{"compound": "HgZn5S5Se", "space_group": "P3m1", "method": "revTPSS", "electron effective mass [mₑ]": 0.16}
{"compound": "In3Al3N2As4", "space_group": "P3m1", "method": "r2SCAN", "density of states N(E) averaged over approximately EF ± 0.4 eV [states/eV per atom]": 0.078}
{"compound": "Nb3MoN2", "space_group": "P3m1", "method": "r2SCAN", "crystallographic density Dx [g/cm^3]": 8.354, "nearest-neighbor distance averaged over all atoms [Å]": 2.149, "a [Å]": 3.114, "cell length c [Å]": 9.532, "mean distance between the niobium site and the 3 closest atoms [Å]": 2.162}
{"compound": "β-TeO2", "space_group": "Pbca", "system": "-1.6% uniaxial strain along [001]", "method": "HSE06+D3", "maximum first-shell bond length around oxygen [Å]": 2.122}
{"compound": "Zr2CoSi2", "space_group": "C2/m", "system": "-1.5% uniaxial deformation along [001]", "method": "r2SCAN", "density of states N(E) averaged over approximately EF ± 0.2 eV [states/eV per atom]": 0.666, "total energy per atom referenced to zero strain [meV per atom]": 2.940, "uniaxial stress σ (positive in tension) [GPa]": -3.932}
{"compound": "CsSbN2", "space_group": "Fd-3m", "method": "HSE06", "calculated min. direct gap [eV]": 1.387}
{"compound": "Ti2Ru", "space_group": "P-3m1", "method": "r2SCAN", "a [Å]": 4.403, "cell length c [Å]": 5.437, "crystallographic density Dx [g/cm^3]": 7.160, "nearest-neighbor distance averaged over all atoms [Å]": 2.683}
{"compound": "Eu2SiN2O2", "space_group": "P-3m1", "method": "PBEsol", "atomic volume [Å3/atom]": 15.6}
{"compound": "Sr2Cu2Cr2TeS5", "space_group": "Pm", "method": "GW (G₀W₀@r²SCAN)", "calculated band gap [eV]": 1.24}
{"compound": "FeCuGa2", "space_group": "P4/mmm", "system": "+2.4% uniaxial strain along [001]", "method": "BEEF-vdW", "magnetic moment [μB per atom]": 0.46}
{"compound": "Cu4Ca2SiGeS8", "space_group": "Amm2", "method": "r2SCAN", "calculated min. direct gap [eV]": 1.714}
{"compound": "ordered Al0.25Ga0.75N", "space_group": "Amm2", "system": "constrained to the AlIn3N4 lattice", "method": "TASK", "calculated min. direct gap [eV]": 1.867, "expt.": "Al0.25Ga0.75N (alloy, P63mc): band gap = 3.95 eV (film, 106 nm, 300 K, spectroscopic ellipsometry)"}
{"compound": "CaMg2Hf9O3", "space_group": "P-3m1", "method": "PBEsol", "density of states N(E) averaged over approximately EF ± 0.4 eV [states/eV per atom]": 0.715}
{"compound": "MgPb3TeS2Se", "space_group": "P1", "system": "at 1.5 GPa", "method": "SCAN0", "calculated min. direct gap [eV]": 2.289}
{"compound": "BaSrLaBiO6", "space_group": "Cm", "method": "HSE06", "crystallographic density Dx [g/cm^3]": 6.770, "nearest-neighbor distance averaged over all atoms [Å]": 2.227, "a [Å]": 10.53, "lattice parameter b [Å]": 6.149, "cell length c [Å]": 6.164, "lattice angle β of the conventional cell [degrees]": 124.7}
{"compound": "Ni8N", "space_group": "Fm-3m", "method": "PBEsol+SOC", "density of states N(E) averaged over approximately EF ± 0.2 eV [states/eV per atom]": 1.386, "maximum local spin moment [μB]": 0.600, "largest magnitude of the atomic orbital moment μL [μB]": 0.063}